Simulation summary

Task: estimate the EV93 result for TiAu₃ [Pmmn].
Answer: DOS within ~0.2 eV of E_F 0.668 states/eV per atom

Task: estimate the LDA result for LaIrH6 [R-3m].
Answer: m_e* 0.56 m0

Q: What does HSE06 give for NaLiSc2S4 [P3m1]?
A: The cell length a is 3.709 Å, the c-axis lattice parameter is 25.84 Å, the crystal density is 2.676 g/cc, the ⟨d_NN⟩ is 2.629 Å, the minimum first-shell coordination distance d_min of Li is 2.646 Å and the maximum first-shell bond length around lithium is 2.794 Å.

Q: What does QSGW give for lithium hexafluorohafnate [P3̄1m] (at a pressure of 6 GPa) (remark: doubtful: the step to a band edge, which was taken from another method's bands, may not hold here)?
A: The calculated bandgap energy is 13.99 eV.

Q: What does vdW-DF2 give for YNi3B2 [P6/mmm]?
A: The lowest Γ-point phonon frequency excluding acoustic modes (imaginary reported as negative) is 94.20 cm-1.

Q: What does r²SCAN give for Mg3Cd3Se4Te2 [P3m1]?
A: The second-order elastic constant C13 is 30.94 GPa, the second-order elastic constant C33 is 76.35 GPa, the second-order elastic constant C44 is 13.17 GPa, the polycrystalline Poisson's ratio ν (Hill average) is 0.349, the polycrystalline longitudinal elastic wave velocity v_l is 3.818 km/s and the transverse acoustic velocity v_T in polycrystalline form is 1.840 km/s.

Q: What does r²SCAN give for Pb5S2Se2Te [C2/m] (-0.75% uniaxial strain along [010])?
A: The calculated direct gap E_g,dir is 0.613 eV.

Task: estimate the r²SCAN+rVV10 result for ordered GaP₀.₄As₀.₂Sb₀.₄ [I4̄m2] (-1% biaxial strain parallel to (001)).
Answer: calculated bandgap energy 0.66 eV

Q: What does r²SCAN give for Tl₅Sn₃ [P4/mmm]?
A: The volume per atom is 29.5 Å3/atom.

Q: What does r²SCAN give for NaSc2NbO6 [R3]?
A: The volume per atom is 12.1 Å3/atom.

Task: estimate the HSE06 result for monoclinic wolframite-type copper(II) tungstate [P2/c] (remark: not the ground state).
Answer: net magnetization 0.17 μ_B/atom

Q: What does vdW-DF-cx give for Mo₃Pt₅ [Pbam] (remark: doubtful: it includes the strain energy of another functional's geometry)?
A: The E_f is -0.24 eV per atom.

Task: estimate the GGA-PBEsol result for Ba₄AsTe₃ [Pm3̄m].
Answer: volume per atom 40.4 Å3/atom

Q: What does CAM-B3LYP give for silver orthoarsenate [R3c] (uniaxial strain ε = -0.5% along [112̄0])?
A: The calculated bandgap energy is 4.48 eV.
In experiments on unstrained Ag3AsO4 (P-43n), the band gap is 1.6 eV (powder).

Task: estimate the vdW-DF-cx result for Ba₂FeF₆ [I4/mmm] (magnetic ordering: ferromagnetic).
Answer: DOS within ~0.4 eV of E_F 0.371 states/eV per atom, spin polarization around the Fermi energy -100 % and maximum spin magnetic moment on a single atom 3.620 Bohr magnetons
Experimentally, Ba2FeF6 (I4/mmm) has an ordered moment of 3.46 μB (for Fe, 4.2 K).

Q: What does GGA-PBEsol give for ordered Sn₀.₅Si₀.₂₅Ge₀.₂₅O₂ [I4̄m2]?
A: The second-order elastic constant C13 is 137.9 GPa, the second-order elastic constant C33 is 424.7 GPa, the second-order elastic constant C44 is 73.61 GPa, the polycrystalline Poisson's ratio ν (Hill average) is 0.319, the polycrystalline longitudinal elastic wave velocity v_l is 7.255 km/s and the transverse acoustic velocity v_T in polycrystalline form is 3.743 km/s.